Calculated properties

Compound, Symmetry, System, Functional, Remark, Maximum zone-center phonon frequency (no LO-TO splitting) [cm-1], experimental value
NbSiC2, "P3m1, trigonal", -, r²SCAN, without LO-TO splitting, 790, -
GaAlAsSb, "P3m1, trigonal", at p = 1 GPa, CHGNet 0.3.0 (machine-learned potential), without LO-TO splitting, 235, -
barium zirconium tin oxide (Ba3ZrSn2O9), "P4/mmm, tetragonal", -, rigid-ion Morse (force field), without LO-TO splitting, 863, -
NiAs-type NiBi, -, -, GGA-PBE, without LO-TO splitting, 204, -
strontium lutetium aluminum germanide (SrLuAl4Ge4), "P2/m, monoclinic", -, PET-MAD-S 1.6 (machine-learned potential), without LO-TO splitting, 336, -
In2GaNAs2, "P3m1, trigonal", -, r²SCAN, without LO-TO splitting, 592, -
FeB2, Pnma, -1% biaxial strain in the (010) plane, r²SCAN, without LO-TO splitting, 951, -
ScNbN2O, "Cmmm, orthorhombic", uniaxial [010] strain of +2%, GGA-PBE, without LO-TO splitting, 816, -
mercury zinc telluride (HgZn3Te4), "P3m1, trigonal", -, PET-OMat-S+D3(BJ) (machine-learned potential), without LO-TO splitting, 193, -
rock-salt LiCl, "Fm-3m, cubic", +1% (110) biaxial strain, DFT-LDA, without LO-TO splitting, 226, "LiCl (Fm-3m): highest zone-centre phonon = 201 cm⁻¹ (film, far-infrared transmission)"
YTaN2F2, P-4m2, -, GGA-PBE, without LO-TO splitting, 585, -
thallium telluride (Tl2Te5), "I4/m, tetragonal", -, PET-OMat-S+D3(BJ) (machine-learned potential), without LO-TO splitting, 150, -
BN, -, "2D form, strained +1% along both in-plane axes", GGA-PBE, without LO-TO splitting, 1287, -
indium gallium nitride (InGa3N4), "P6_3mc, hexagonal", +3.38% [1-100]/[0001] shear strain, GGA-PBEsol, without LO-TO splitting, 661, -
strontium barium hafnium oxide (SrBaHf2O6), "Cmmm, orthorhombic", in the unit cell of SrBaTi2O6, GGA-PBE, without LO-TO splitting, 958, -
lithium silver hydride (LiAgH2), "R-3m, rhombohedral", -, PBE+D3, without LO-TO splitting, 1673, -
tungsten molybdenum selenide (WMoSe4), "P-6m2, hexagonal", +0.75% (0001) biaxial strain, PBE+D3(BJ), without LO-TO splitting, 347, -
cobalt nickel silicide (CoNiSi4), "P4/mmm, tetragonal", -, DFT-LDA, without LO-TO splitting, 442, -
wurtzite CdTe, -, +2% (0001) biaxial strain, GGA-PBE, without LO-TO splitting, 134, unstrained CdTe (F-43m): highest zone-centre phonon = 141 cm⁻¹ (Raman scattering)
barium tin sulfide (BaSnS2), "P2_1/c, monoclinic", uniaxial [010] strain of -1%, r²SCAN, without LO-TO splitting, 292, -
tungsten molybdenum telluride (WMoTe4), -, "2D form, strained -2% along both in-plane axes", SevenNet-l3i5 (machine-learned potential), without LO-TO splitting, 269, -
LiBSe2, "P3m1, trigonal", -, SevenNet-l3i5 (machine-learned potential), without LO-TO splitting, 717, -
tantalum iron antimonide (TaFeSb), "F-43m, cubic", in the unit cell of VFeSb, r²SCAN, without LO-TO splitting, 317, -
TiNbAl4, Amm2, -, MACE-MPA-0 (machine-learned potential), without LO-TO splitting, 349, -
molybdenum zirconium nitride (Mo3Zr2N5), "R-3m, rhombohedral", -, MACE-MPA-0 (machine-learned potential), without LO-TO splitting, 495, -
In2GaAlO6, Cm, -, SevenNet-l3i5+D3(BJ) (machine-learned potential), without LO-TO splitting, 755, -
Ga3AlAs4, Amm2, -, DFT-LDA, without LO-TO splitting, 370, -
cesium rubidium chloride (CsRbCl2), "P4/mmm, tetragonal", +2% (001) biaxial strain, GGA-PBE, without LO-TO splitting, 138, -
hafnium vanadium sulfide (HfVS4), "Pc, monoclinic", -, PET-OMat-S (machine-learned potential), without LO-TO splitting, 365, -
scandium copper gallium oxide (ScCu2GaO4), "P-3m1, trigonal", -1.5% (0001) biaxial strain, r²SCAN, without LO-TO splitting, 758, -
scandium rhenium germanide (ScRe6Ge6), "P6/mmm, hexagonal", -, DFT-LDA, without LO-TO splitting, 301, -
In2AlSb2As, "P3m1, trigonal", +2.4% (0001) biaxial strain, GGA-PBE, without LO-TO splitting, 327, -